Computed values

compound	symmetry	system	theory	remark	result	expt.
Cd2Zn2S3Te	Pmmm	-	LAK	-	average DOS within approximately ±0.2 eV of the Fermi level 0.103 states/eV per atom	-
wurtzite BeS	P63mc	at 10 GPa	DFT (PBE)	-	ε(0) 6.9	-
WSSe	P-3m1	-	GFN1-xTB (tight binding)	-	atomic volume 17.9 Å³/atom	-
Pb2SnTiO6	P4mm	-	r2SCAN+rVV10	-	lowest optical phonon frequency at Γ (imaginary shown as negative) 37.79 cm⁻¹	-
WMoS2Se2	P-6m2	biaxially strained by +2.4% in the (0001) plane	GFN1-xTB (tight binding)	doubtful: it relaxed to a cell whose proportions differ from the given one's by over 8%	atomic volume 18.9 Å³/atom	-
Y5Pb3	P6_3/mcm	biaxially strained by +2% in the (10-10) plane	DFT-LDA	-	average DOS within approximately ±0.4 eV of the Fermi level 0.697 states/eV per atom	-
ordered ZnSe0.25Te0.75	P3m1	-	RPBE	-	calculated direct band gap 0.667 eV	-
stannite Cu2MnSnS4	I-42m	-	PBE+U	-	total magnetic moment per atom 0.62 μB per atom	saturation moment per atom 0.5875 μB (in a saturating field, 1.4 K, vibrating-sample magnetometry)
Li6AsO5Cl	F-43m	biaxially strained by +0.75% in the (001) plane	rSCAN	-	total energy per atom referenced to zero strain 0.400 meV/atom; average in-plane stress (σ_xx + σ_yy)/2 (tensile > 0) 0.762 GPa	-
In3NPAs	P3m1	-	DFT (PBEsol)	-	K_0 72 GPa	-
InGa5P6	Cm	+3% biaxial strain in the (001) plane, other dimensions held	DFT-LDA	-	calculated direct band gap 0.573 eV	-
CoPt2Si6	P-3m1	-	TPSS	-	average DOS within approximately ±0.2 eV of the Fermi level 0.182 states/eV per atom	-
Ga2AlBP4	Pmm2	-	r2SCAN+D3(BJ)	-	formation energy per atom 0.11 eV per atom	-
Ga2AlN3	P-3m1	at 8 gigapascals	DFT (PBE)	-	lattice parameter along the a axis 2.941 Å; c-axis length 7.211 Å; density 6.407 g/cm³; ⟨d_NN⟩ 2.068 Å	-
3C-GaP	-	-	DFT (PBEsol)	without LO-TO splitting	highest optical phonon frequency at Γ 365 cm⁻¹	highest zone-centre phonon 367 cm⁻¹ (zinc blende, Raman spectroscopy)
CaLiSi	P4/nmm	-	DFT (PBEsol)	-	formation energy per atom -0.31 eV per atom	-
Ge3C	P3m1	-	DFT (PBE)	-	lowest optical phonon frequency at Γ (imaginary shown as negative) 51.61 cm⁻¹	-
CrNbS2Se2	P2/m	+2.4% uniaxial strain along [010], other dimensions held	rev-vdW-DF2	-	⟨d_NN⟩ 2.439 Å; minimum first-shell coordination distance d_min of Se 2.509 Å; maximum first-shell bond length around selenium 2.608 Å	-
ordered W0.5Mo0.5	Cmme	-	vdW-DF-cx	-	lowest optical phonon frequency at Γ (imaginary shown as negative) 106.4 cm⁻¹	-
Sc2InN3	Immm	-3.6% uniaxial strain along [100]	AM05	-	hole effective mass (harmonic mean over directions) 0.540 m0	-
Pb3SrNb2O9	P-3m1	-	BLYP	doubtful: it includes the strain energy of another functional's geometry	formation energy per atom -2.24 eV per atom	-
MoWCO	P3m1	-	DFT (PBE)	without LO-TO splitting	highest optical phonon frequency at Γ 789 cm⁻¹	-
BiFeO3	R3c	at 5 gigapascals	DFT (PBEsol)	-	lattice parameter along the a axis 5.498 Å; c-axis length 13.31 Å; density 8.941 g/cm³; ⟨d_NN⟩ 2.000 Å	BiFeO3 (R3c) at ambient pressure: density 8.31 g/cm³ (polycrystal, pycnometer); BiFeO3 (rhombohedral, R3c) at ambient pressure: a = 5.579, c = 13.872 Å (ceramic, traces of Bi2Fe4O9, XRD Rietveld refinement)
orthorhombic ZnSiN2	Pna21	+2% biaxial strain in the (010) plane, other dimensions held	GLLB-SC	-	calculated direct band gap 4.807 eV	-
HfCoNiSi2	Cmme	-	DFT (PBEsol)	-	formation energy per atom -0.81 eV per atom	-
ordered MoS0.5Se1.5	P3m1	+4.5% shear deformation between [1-100] and [11-20]	PBE+D3(BJ)	-	hole effective mass (harmonic mean over directions) 0.883 m0; total energy per atom referenced to zero strain 9.154 meV/atom; shearing stress (τ) 3.413 GPa	-
Mg2STe	Cm	-	DFT (PBE)	-	density 3.066 g/cm³; ⟨d_NN⟩ 2.563 Å; lattice parameter along the a axis 15.81 Å; length of lattice vector b 4.337 Å; c-axis length 7.457 Å; cell angle beta (conventional cell) 118.1 degrees	-
ordered W0.5Mo0.5Te2	-	atomically thin sheet, both in-plane lattice constants changed by +2.4%	DFT (PBEsol)	-	⟨d_NN⟩ 2.737 Å; geometric thickness (center to center of the outermost atoms) 4.084 Å; minimum first-shell coordination distance d_min of W 2.694 Å; maximum first-shell bond length around tungsten 2.897 Å	-
CuAlI3Br	Cm	at 1.5 gigapascals	DFT-LDA	-	conduction-band effective mass 0.50 m0	-
CsLuTi2O6	Amm2	at 4.5 gigapascals	r2SCAN meta-GGA	-	atomic volume 12.2 Å³/atom	-
InBN2	P-6m2	-	rev-vdW-DF2	-	atomic volume 15.2 Å³/atom	-
cubic perovskite SrSnO3	-	[001] axis strained uniaxially by -2%	rev-vdW-DF2	-	total energy per atom referenced to zero strain 4.439 meV/atom; uniaxial stress σ (positive in tension) -5.208 GPa	-